First-principles data

r2SCAN run on Na8VO6 (space group P1) finished: total magnetic moment per atom = 0.07 μB per atom
PBEsol run on intermetallic NiFe (space group C2/m, #12) finished: total magnetic moment per atom = 1.64 μB per atom; vs experiment: Fe0.5Ni0.5 (alloy, Fm-3m): saturation moment per atom = 1.65 μB (magnetisation)